| compound | space group | case | theory | result | observed |
|---|---|---|---|---|---|
| NiAl (nickel monoaluminide) | Pnma | - | PBEsol | ρ 5.957 g cm⁻³; mean nearest-neighbour distance 2.443 angstrom; cell parameter a 4.699 angstrom; cell parameter along the b axis 4.104 angstrom; lattice parameter c 4.954 angstrom; average Al-site bond length (8 nearest neighbors) 2.527 angstrom | NiAl (Pm-3m): density = 5.86 g/cm³ |
| CaPt2P2 | I4/mmm | - | r2SCAN | ρ 9.663 g cm⁻³; mean nearest-neighbour distance 2.501 angstrom; cell parameter a 4.241 angstrom; lattice parameter c 9.405 angstrom; average Pt-site bond length (4 nearest neighbors) 2.460 angstrom | - |
| AgCo | P-6m2 | - | PBEsol | ρ 10.08 g cm⁻³; mean nearest-neighbour distance 2.663 angstrom; cell parameter a 2.663 angstrom; lattice parameter c 4.474 angstrom; average Co-site bond length (12 nearest neighbors) 2.689 angstrom | - |
| V2ZrSnH2 | Pmm2 | - | PBEsol | ρ 7.238 g cm⁻³; mean nearest-neighbour distance 2.028 angstrom; cell parameter a 3.960 angstrom; cell parameter along the b axis 4.458 angstrom; lattice parameter c 4.079 angstrom; average Zr-site bond length (12 nearest neighbors) 2.809 angstrom | - |
| IrNi3Si4 | Pm | - | PBE | ρ 7.741 g cm⁻³; mean nearest-neighbour distance 2.323 angstrom; cell parameter a 5.246 angstrom; cell parameter along the b axis 3.375 angstrom; lattice parameter c 5.824 angstrom; lattice parameter β (conventional cell) 90.02 ° | - |
| 2H-gallium monophosphide | - | - | LDA | ρ 4.280 g cm⁻³; mean nearest-neighbour distance 2.330 angstrom; cell parameter a 3.796 angstrom; lattice parameter c 6.262 angstrom; smallest separation between any gallium atom and another atom 2.330 angstrom | GaP (P63mc): a = 3.839, c = 6.34 Å (nanostructure, powder X-ray diffraction); GaP (cubic, F-43m): density = 4.138 g/cm³ (300 K) |
| B2 LaMg | Pm-3m | -0.5% (110) biaxial strain | PBE | ρ 4.381 g cm⁻³; mean nearest-neighbour distance 3.417 angstrom; min. Mg–1NN distance 3.417 angstrom; maximum first-shell Mg–neighbour separation r_max 3.434 angstrom; strain perpendicular to the (110) plane 0.225 % | - |
| NbSbI | P-6m2 | - | rev-vdW-DF2 | ρ 7.424 g cm⁻³; mean nearest-neighbour distance 2.856 angstrom; cell parameter a 3.468 angstrom; lattice parameter c 14.67 angstrom; average Nb-site bond length (6 nearest neighbors) 2.856 angstrom | - |
| CdZnS2 | I-42d | - | PBE | ρ 4.380 g cm⁻³; mean nearest-neighbour distance 2.415 angstrom; cell parameter a 5.710 angstrom; lattice parameter c 11.25 angstrom; average S-site bond length (4 nearest neighbors) 2.464 angstrom | - |
| CoNi | Pm-3m | - | PBEsol | ρ 9.278 g cm⁻³; mean nearest-neighbour distance 2.391 angstrom; cell parameter a 2.761 angstrom; average Ni-site bond length (8 nearest neighbors) 2.391 angstrom | - |
| TiRuCN | R3m | - | r2SCAN | ρ 7.159 g cm⁻³; mean nearest-neighbour distance 2.015 angstrom; cell parameter a 3.098 angstrom; lattice parameter c 14.65 angstrom; average Ru-site bond length (6 nearest neighbors) 2.202 angstrom | - |
| ScSn2TaO6 | Pmm2 | - | PBE | ρ 6.437 g cm⁻³; mean nearest-neighbour distance 2.009 angstrom; cell parameter a 3.942 angstrom; cell parameter along the b axis 8.022 angstrom; lattice parameter c 4.563 angstrom; average Sn-site bond length (6 nearest neighbors) 2.551 angstrom | - |
| GaAlNSb | R3m | - | PBE | ρ 5.144 g cm⁻³; mean nearest-neighbour distance 2.126 angstrom; cell parameter a 3.176 angstrom; lattice parameter c 25.77 angstrom; average Sb-site bond length (4 nearest neighbors) 3.065 angstrom | - |
| BaLaSn2O6 | R32 | - | PBE | ρ 6.698 g cm⁻³; mean nearest-neighbour distance 2.236 angstrom; cell parameter a 5.999 angstrom; lattice parameter c 14.55 angstrom; average Ba-site bond length (3 nearest neighbors) 2.664 angstrom | - |
| HfWO5 | Pmc21 | - | PBEsol | ρ 6.214 g cm⁻³; mean nearest-neighbour distance 1.847 angstrom; cell parameter a 3.539 angstrom; cell parameter along the b axis 11.11 angstrom; lattice parameter c 6.010 angstrom; average Hf-site bond length (4 nearest neighbors) 1.958 angstrom | - |
| LaNdFeO4 | I4mm | - | PBEsol | ρ 7.087 g cm⁻³; mean nearest-neighbour distance 2.151 angstrom; cell parameter a 3.892 angstrom; lattice parameter c 12.47 angstrom; average Fe-site bond length (4 nearest neighbors) 1.946 angstrom | - |
| Sc2TaBiO8 | I-4 | - | r2SCAN | ρ 7.406 g cm⁻³; mean nearest-neighbour distance 1.995 angstrom; cell parameter a 5.061 angstrom; lattice parameter c 10.64 angstrom; average Bi-site bond length (4 nearest neighbors) 2.031 angstrom | - |
| ordered HgS0.875Se0.125 | P3m1 | - | LDA | ρ 7.888 g cm⁻³; mean nearest-neighbour distance 2.527 angstrom; cell parameter a 4.139 angstrom; lattice parameter c 27.07 angstrom; average Hg-site bond length (4 nearest neighbors) 2.536 angstrom | - |
| Zr10AlGaSi6 | P-31m | - | r2SCAN | ρ 5.865 g cm⁻³; mean nearest-neighbour distance 2.755 angstrom; cell parameter a 8.240 angstrom; lattice parameter c 5.670 angstrom; average Si-site bond length (9 nearest neighbors) 2.900 angstrom | - |
| ordered Hf0.25Zr0.75S2 | Pmmm | - | PBE | ρ 4.817 g cm⁻³; mean nearest-neighbour distance 2.699 angstrom; cell parameter a 4.429 angstrom; cell parameter along the b axis 6.245 angstrom; lattice parameter c 8.833 angstrom; average S-site bond length (4 nearest neighbors) 2.707 angstrom | - |
| GdZnPb | P63/mmc | - | PBE | ρ 9.610 g cm⁻³; mean nearest-neighbour distance 2.995 angstrom; cell parameter a 4.884 angstrom; lattice parameter c 7.190 angstrom; average Zn-site bond length (3 nearest neighbors) 2.820 angstrom | - |
| SnCaHf2O6 | Amm2 | - | PBE | ρ 7.041 g cm⁻³; mean nearest-neighbour distance 2.071 angstrom; cell parameter a 8.204 angstrom; cell parameter along the b axis 5.824 angstrom; lattice parameter c 6.039 angstrom; average Ca-site bond length (5 nearest neighbors) 2.489 angstrom | - |
| BaSrZr2O6 | Cmmm | - | r2SCAN | ρ 5.776 g cm⁻³; mean nearest-neighbour distance 2.227 angstrom; cell parameter a 8.279 angstrom; cell parameter along the b axis 8.332 angstrom; lattice parameter c 4.196 angstrom; smallest separation between any zirconium atom and another atom 2.087 angstrom | - |
| AgAlSn | I4mm | - | PBEsol | ρ 7.122 g cm⁻³; mean nearest-neighbour distance 2.862 angstrom; cell parameter a 3.097 angstrom; lattice parameter c 12.33 angstrom; average Al-site bond length (12 nearest neighbors) 3.003 angstrom | - |
| ordered Mg0.25Hg0.75O | P3m1 | - | PBEsol | ρ 9.095 g cm⁻³; mean nearest-neighbour distance 2.099 angstrom; cell parameter a 3.453 angstrom; lattice parameter c 12.20 angstrom; average Hg-site bond length (4 nearest neighbors) 2.240 angstrom | - |
| SnMgS2 | P4mm | at 3 GPa | PBE+D3(BJ) | ρ 4.067 g cm⁻³; mean nearest-neighbour distance 2.526 angstrom; average S-site bond length (4 nearest neighbors) 2.604 angstrom | - |
| ScB3N4 | Imm2 | - | r²SCAN+D3(BJ) | ρ 2.622 g cm⁻³; mean nearest-neighbour distance 1.516 angstrom; cell parameter a 2.647 angstrom; cell parameter along the b axis 12.57 angstrom; lattice parameter c 5.080 angstrom; average Sc-site bond length (3 nearest neighbors) 1.837 angstrom | - |
| Al4B4N5As3 | P3m1 | - | PBE | ρ 3.945 g cm⁻³; mean nearest-neighbour distance 1.814 angstrom; cell parameter a 2.881 angstrom; lattice parameter c 26.11 angstrom; average N-site bond length (4 nearest neighbors) 1.770 angstrom | - |
| HfZrSe3O3 | Pm | - | PBE+D3(BJ) | ρ 6.273 g cm⁻³; mean nearest-neighbour distance 2.095 angstrom; cell parameter a 5.364 angstrom; cell parameter along the b axis 3.317 angstrom; lattice parameter c 8.405 angstrom; lattice parameter β (conventional cell) 101.0 ° | - |
| Ba2TiSnO6 | Pmm2 | - | PBEsol | ρ 6.605 g cm⁻³; mean nearest-neighbour distance 2.134 angstrom; cell parameter a 4.061 angstrom; cell parameter along the b axis 8.076 angstrom; lattice parameter c 4.117 angstrom; average Ba-site bond length (8 nearest neighbors) 2.857 angstrom | - |
| AlGa5N6 | Cm | - | PBEsol | ρ 5.674 g cm⁻³; mean nearest-neighbour distance 1.927 angstrom; cell parameter a 11.68 angstrom; cell parameter along the b axis 3.170 angstrom; lattice parameter c 7.529 angstrom; lattice parameter β (conventional cell) 105.2 ° | - |
| Cu2AlGaO4 | P-3m1 | - | PBE | ρ 5.533 g cm⁻³; mean nearest-neighbour distance 1.899 angstrom; cell parameter a 2.946 angstrom; lattice parameter c 11.49 angstrom; average Al-site bond length (6 nearest neighbors) 1.950 angstrom | - |